Calculated properties

Br4 Fe1 Ni1, atomically thin sheet by WC (remark: doubtful) -> work function 5.2 eV
ordered Zr0.25Hf0.75O2 in C222 by MACE-MPA-0 (machine-learned potential) -> lowest optical phonon at the zone centre (negative if imaginary) 99.94 cm⁻¹
Ni6 Pd1 Pt1 in P4/mmm by LDA -> density of states within about 0.2 eV of the Fermi level 1.699 states/eV per atom, spin polarisation near the Fermi level -62.00 %, largest spin moment on one atom 0.731 μB
cubic CsPbI3, at 0.5 GPa by PET-OMat-S (machine-learned potential) -> volume 51 Å³ per atom [experimental value: CsPbI3 (Pnma) at ambient pressure: volume = 47.46 Å³/atom (295 K, diffraction)]
O3 Ru1 Ti1 in Cc by r²SCAN -> shortest distance from Ru to another atom 2.049 Å
MgZnO2 in Amm2 by PBE+D3(BJ) (remark: doubtful: it includes the strain energy of another functional's geometry) -> formation energy -2.0 eV per atom
Cr1 Si1 in P6_3/mmc by MACE-MPA-0 (machine-learned potential) -> formation energy 0.6 eV per atom [experimental value: Cr1 Si1 (P213): formation enthalpy = -15 kcal/mol (298 K)]
InGaTeSe in Ima2 by SevenNet-l3i5 (machine-learned potential) -> volume 30 Å³ per atom